{"formula": "orthorhombic Cu5Ta", "sg": "Cmmm", "xc": "LDA", "calculated band gap [eV]": 0.00}
{"formula": "orthorhombic As6Ga5In", "sg": "Pmm2", "case": "on the lattice of InGa5P6", "xc": "r²SCAN", "calculated band gap [eV]": 1.40}
{"formula": "tetragonal CaN2SrZn", "sg": "I4mm", "xc": "r²SCAN", "calculated band gap [eV]": 1.16}
{"formula": "Ag4Au2TaNbS8", "sg": "P-4m2", "case": "-3% biaxial strain in the (001) plane", "xc": "RS-DDH", "calculated band gap [eV]": 2.61}
{"formula": "MnP-type NiSi", "sg": "Pnma", "case": "+3% biaxial strain in the (001) plane", "lab value": "unstrained NiSi (Pnma): band gap = 0 eV (a metal, no gap)", "xc": "BEEF-vdW", "calculated band gap [eV]": 0.00}
{"formula": "rhombohedral ordered Ge0.7Si0.3", "sg": "R3m", "case": "+2.4% biaxial strain in the (11-20) plane", "xc": "HSEsol", "calculated band gap [eV]": 0.67}
{"formula": "monoclinic ordered Sc0.5In0.25Al0.25N", "sg": "P2/m", "case": "+3.6% uniaxial strain along [100], other dimensions held", "xc": "DD-RSH-CAM", "calculated band gap [eV]": 2.75}
{"formula": "orthorhombic GaP", "sg": "Cmc21", "lab value": "GaP (phase not stated): band gap = 2.24 eV (indirect, fundamental absorption edge)", "xc": "GGA-PBEsol", "calculated band gap [eV]": 1.29}
{"formula": "cubic AlLiMoOs", "sg": "F-43m", "case": "-1.2% biaxial strain in the (001) plane", "xc": "MS0", "calculated band gap [eV]": 0.00}
{"formula": "tetragonal CuMoTi", "sg": "P4/nmm", "case": "+1.5% biaxial strain in the (100) plane", "xc": "HSE06", "calculated band gap [eV]": 0.00}
{"formula": "trigonal PtS8SnTi2", "sg": "P3m1", "xc": "HSE06", "calculated band gap [eV]": 0.92}
{"formula": "rocksalt SeZn", "case": "+1% biaxial strain in the (001) plane", "lab value": "unstrained SeZn (F-43m): band gap = 2.82 eV", "xc": "WC", "calculated band gap [eV]": 0.00}